Calculated properties

formula & symmetry & system & experiment & theory & atomic volume [Å³/atom] \\
\hline
ordered Sr₀.₅Ca₁.₅ZnAs₂ & Amm2, orthorhombic & - & - & DFT (PBEsol) & 28.2 \\
Pt₃IrSi₄ & Pm, monoclinic & - & - & PET-OMat-S (machine-learned potential) & 15.1 \\
spinel Sn₃N₄ & - & - & - & DFT-LDA & 12.8 \\
TiSnSe₄ & P2/m, monoclinic & -2% isotropic strain within the (100) plane & - & PBE+D3(BJ) & 22.9 \\
MoCr2Si6 & C222 & -2.4% biaxial strain in the (001) plane & - & DFT (PBE) & 12.1 \\
ordered Mg₀.₈₇₅Zn₀.₁₂₅O & P2/m, monoclinic & pressure: 3 GPa & - & rigid-ion Morse (force field) & 9.3 \\
6H-ZnS & P63mc & -3% biaxial strain in the (0001) plane & unstrained ZnS (8-layer polytype, P63mc): volume 19.71 Å³/atom (diffraction) & DFT (PBE) & 19.3 \\
zinc-blende ZnO & - & ε_[111] = -1.5%, uniaxial & unstrained ZnO (P63mc): volume 11.80 Å³/atom (diffraction) & RPBE & 12.6 \\
TiNb₄CN₄ & C2/m, monoclinic & ε_[100] = +1%, uniaxial & - & PET-OMat-S (machine-learned potential) & 10.9 \\
Cu₂O₃ & Pn3̄m, cubic & - & - & PET-OMat-S (machine-learned potential) & 10.3 \\
ordered GeS₀.₅Se₁.₅ & P3m1, trigonal & - & - & PBE+D3(BJ) & 21.6 \\
tetragonal perovskite PbTiO₃ & - & ε_[001] = +0.8%, uniaxial & unstrained PbTiO3 (P4mm): volume 12.66 Å³/atom (90 K, diffraction) & PW91 & 14.1 \\
SnSb₂Se₂Te₂ & R3̄m, rhombohedral & -0.8% isotropic strain within the (0001) plane & - & r2SCAN meta-GGA & 28.5 \\
NbMo₅IrPt & Pmm2, orthorhombic & - & - & DFT (PBE) & 15.9 \\
ordered MoSe₀.₅Te₁.₅ & P3m1, trigonal & ε_[112̄0] = +1%, uniaxial & - & PBE+D3(BJ) & 23.1 \\
Sc₂InN₃ & Immm, orthorhombic & ε_[100] = -2.4%, uniaxial & - & DFT-LDA & 11.2 \\